CoIrSi4 [R-3m], under 16 GPa | PBE | theoretical band gap 0.00 eV
Pt2FeMn [P4/mmm] | SCAN (remark: not the ground state) | theoretical band gap 0.00 eV
ZrWS4, sheet, fixed WMoS4 cell | HSEsol | theoretical band gap 0.00 eV
Janus MoSSe [P3m1], on the lattice of GeSSe | rev-vdW-DF2 | theoretical band gap 0.00 eV; vs observed: MoSSe (Janus 1H monolayer, P3m1): optical gap 1.75 eV (monolayer, 77 K, photoluminescence)
AlBN2 [R3m], biaxially strained by +2% in the (0001) plane | HSE06@PBE | theoretical band gap 4.58 eV
ordered Mg0.375Zn0.625O [Pm] | PBEsol | theoretical band gap 1.43 eV
wurtzite GaAs [P63mc], under 2 GPa | GW (G0W0@PBEsol) | theoretical band gap 1.34 eV; vs observed: GaAs (phase not stated) at ambient pressure: band gap 1.42 eV (crystalline material)
α-VSr2O4, biaxially strained by -0.75% in the (110) plane | PBEsol | theoretical band gap 0.00 eV; vs observed: VSr2O4 (I4/mmm): band gap 0.2 eV (film, optical conductivity)
HfCo2Si2 [I4/mmm], (001)-plane biaxial strain: +2.4%, cell clamped out of plane | PBEsol | theoretical band gap 0.00 eV
AgNiCo2 [P3m1] | PBEsol | theoretical band gap 0.00 eV
Lu2AgGe2 [P4/mbm], fixed AgY2Ge2 cell | PBE | theoretical band gap 0.00 eV
NbTaTiC3 [I4mm], -0.5% uniaxial deformation along [110] | r²SCAN | theoretical band gap 0.00 eV
ordered Ga0.75Al0.25N [P-4m2] | r2SCAN+D3(BJ) | theoretical band gap 2.74 eV; vs observed: Ga0.75Al0.25N (alloy, P63mc): band gap 3.95 eV (film, 106 nm, 300 K, spectroscopic ellipsometry)
HfZr3S8 [P1], -2.4% uniaxial strain along [100], other dimensions held | PBE | theoretical band gap 0.56 eV
HfSrO2 [R3m] | PBEsol | theoretical band gap 0.42 eV
AlAg [R-3m], on the lattice of AlCu | PBEsol | theoretical band gap 0.00 eV
InPO4 [Pnma] | rSCAN | theoretical band gap 3.70 eV; vs observed: InPO4 (orthorhombic, Cmcm): band gap 4.5 eV
ordered Hf0.5Ti0.5O2 [P-4m2] | HSEsol | theoretical band gap 3.91 eV; vs observed: Hf0.5Ti0.5O2 (orthorhombic, Pbcn): optical gap 3.42 eV (film, as deposited, indirect allowed transition, XPS Hf:Ti 0.48:0.52, optical absorption)
Sn2SbTaO6 [Pmm2] | LDA | theoretical band gap 0.85 eV
ordered Hf0.5Zr0.5O2 [Pmn21], under 20 GPa | r²SCAN | theoretical band gap 4.58 eV
ZnCd3Te4 [P-43m] | HSE03 | theoretical band gap 1.72 eV
CsPt2Se3 [R-3m], +1% biaxial strain in the (0001) plane | TPSS | theoretical band gap 1.06 eV
TiPtSi2 [Pmn21], -0.75% biaxial strain in the (001) plane | optB88-vdW | theoretical band gap 0.00 eV
NaF2, sheet | r²SCAN | theoretical band gap 0.00 eV
Cd2MgSeTe2 [Cm], -1.5% uniaxial deformation along [010] | PBE (remark: doubtful: the cell isn't fully relaxed) | theoretical band gap 0.77 eV
SnZnO2 [P4mm] | HSE06@PBE | theoretical band gap 2.17 eV
Hf3Si3N8 [P-6] | PBE | theoretical band gap 2.21 eV
GaInAsSb [P3m1] | HSEsol | theoretical band gap 0.00 eV
SnHfS4 [P-3m1], -1.6% uniaxial deformation along [11-20] | rev-vdW-DF2 | theoretical band gap 0.90 eV
W2SSeTe2 [P3m1], -1.5% biaxial strain in the (0001) plane | HSE06@PBE | theoretical band gap 0.95 eV
InScN2 [P3m1] | WC | theoretical band gap 1.44 eV
PtTiS2Se2 [P3m1] | LDA | theoretical band gap 0.00 eV